{"compound": "tetragonal ordered In0.5Al0.5Sb", "space_group": "P-4m2", "system": "-0.75% biaxial strain parallel to (001)", "method": "DFT (PBE)", "atomic volume [Å³/atom]": 32.8}
{"compound": "L12 scandium trialuminide", "method": "DFT (PBEsol)", "atomic volume [Å³/atom]": 16.9}
{"compound": "rhombohedral C2N5Ti6V", "space_group": "R3m", "system": "+1.5% biaxial strain parallel to (0001)", "method": "GFN1-xTB (tight binding)", "atomic volume [Å³/atom]": 9.2}
{"compound": "cubic CN3Zr4", "space_group": "Pm-3m", "system": "-3% biaxial strain parallel to (001)", "method": "PET-MAD-S 1.6 (machine-learned potential)", "atomic volume [Å³/atom]": 11.8}
{"compound": "6H-germanium carbide", "system": "initial space group P63mc", "method": "DFT (r2SCAN)", "atomic volume [Å³/atom]": 11.9}
{"compound": "spinel Sn3N4", "space_group": "Fd-3m", "system": "at 3 GPa", "method": "PET-MAD-S 1.6+D3(BJ) (machine-learned potential)", "atomic volume [Å³/atom]": 12.9}
{"compound": "tetragonal ordered AlP0.5Sb0.5", "space_group": "P4/mmm", "system": "at a pressure of 6 GPa", "method": "DFT (PBE)", "atomic volume [Å³/atom]": 19.0}
{"compound": "orthorhombic Co2PdSi6", "space_group": "Immm", "method": "MACE-MPA-0 (machine-learned potential)", "atomic volume [Å³/atom]": 13.9}
{"compound": "CsLaTi2S6", "space_group": "P-6m2", "system": "at 4.5 GPa", "method": "PW91", "atomic volume [Å³/atom]": 21.0}
{"compound": "rhombohedral LiNaO6Ta2", "space_group": "R3", "method": "DFT (PBE)", "atomic volume [Å³/atom]": 11.7}
{"compound": "cubic KNaNbO6Sb", "space_group": "F-43m", "system": "+1.5% biaxial strain parallel to (110)", "method": "PET-OMAD-S (machine-learned potential)", "atomic volume [Å³/atom]": 12.7}
{"compound": "orthorhombic BiHf2KO6", "space_group": "Amm2", "method": "DFT (r2SCAN)", "atomic volume [Å³/atom]": 14.0}
{"compound": "body-centered cubic vanadium metal", "method": "DFT (PBE)", "atomic volume [Å³/atom]": 13.5, "experimental value": "volume = 13.78 Å³/atom (diffraction)"}
{"compound": "tetragonal ordered Sn0.25Si0.25Ge0.5", "space_group": "P-4m2", "system": "+1% biaxial strain parallel to (001)", "method": "DFT-LDA", "atomic volume [Å³/atom]": 24.8}
{"compound": "tetragonal In2Te5 (diindium pentatelluride)", "space_group": "I4/m", "method": "SCAN", "atomic volume [Å³/atom]": 35.2, "experimental value": "In2Te5 (C2/c): volume = 35.19 Å³/atom (diffraction)"}
{"compound": "monoclinic As4K2S7", "space_group": "C2/c", "method": "DFT (r2SCAN)", "atomic volume [Å³/atom]": 25.8}
{"compound": "SnSiO4", "space_group": "Cmmm", "system": "+1.5% biaxial strain in the (010) plane", "method": "DFT (PBEsol)", "atomic volume [Å³/atom]": 10.2}
{"compound": "trigonal MgO3Zn2", "space_group": "P3m1", "system": "-1.5% biaxial strain parallel to (10-10)", "method": "DFT-LDA", "atomic volume [Å³/atom]": 11.4}
{"compound": "orthorhombic CoCuGaSb", "space_group": "Pmc21", "method": "DFT (PBEsol)", "atomic volume [Å³/atom]": 15.1}
{"compound": "tetragonal C4Fe4Nd", "space_group": "P42/n", "method": "DFT (PBE)", "atomic volume [Å³/atom]": 10.0}
{"compound": "cubic lead hafnium oxide", "space_group": "Pm-3m", "system": "optimized from Pm-3m input geometry", "method": "DFT-LDA", "atomic volume [Å³/atom]": 13.6, "experimental value": "PbHfO3 (Pbam): volume = 14.10 Å³/atom (100 K, diffraction)"}
{"compound": "trigonal ordered Si0.25Ge0.75", "space_group": "P3m1", "method": "MACE-MPA-0 (machine-learned potential)", "atomic volume [Å³/atom]": 22.6}
{"compound": "B2 NiAl", "space_group": "Pm-3m", "method": "DFT-LDA", "atomic volume [Å³/atom]": 11.4, "experimental value": "volume = 11.96 Å³/atom (diffraction)"}
{"compound": "trigonal Bi2LaLi3", "space_group": "P-3m1", "system": "+2% biaxial strain parallel to (0001)", "method": "r2SCAN+D3(BJ)-ATM", "atomic volume [Å³/atom]": 24.8, "experimental value": "unstrained Bi2LaLi3 (P-3m1): volume = 24.06 Å³/atom (200 K, diffraction)"}
{"compound": "bcc elemental tin", "method": "DFT (PBEsol)", "atomic volume [Å³/atom]": 26.2, "experimental value": "Sn (I41/amd): volume = 27.06 Å³/atom (298 K, diffraction)"}
{"compound": "monoclinic C6MoSi2Ti3", "space_group": "C2", "system": "+2% biaxial strain parallel to (001)", "method": "SevenNet-0 (machine-learned potential)", "atomic volume [Å³/atom]": 12.3}
{"compound": "cubic double perovskite GaO6SbSr2", "method": "PET-OMAD-S (machine-learned potential)", "atomic volume [Å³/atom]": 12.2}
{"compound": "tetragonal ordered In0.5Ga0.5Te", "space_group": "P4/mmm", "method": "DFT (PBE)", "atomic volume [Å³/atom]": 28.7}
{"compound": "tetragonal barium metatitanate", "space_group": "P4mm", "method": "DFT (PBEsol)", "atomic volume [Å³/atom]": 12.7, "experimental value": "volume = 12.86 Å³/atom (diffraction)"}
{"compound": "monoclinic ordered Ta1.5Nb0.5C", "space_group": "P21/m", "method": "DFT (r2SCAN)", "atomic volume [Å³/atom]": 13.9}
{"compound": "triclinic ordered Hf0.25Zr0.75O2", "space_group": "P1", "method": "AM05", "atomic volume [Å³/atom]": 11.6}
{"compound": "orthorhombic C2Ge2Si3Sn", "space_group": "Cmm2", "method": "DFT (r2SCAN)", "atomic volume [Å³/atom]": 16.3}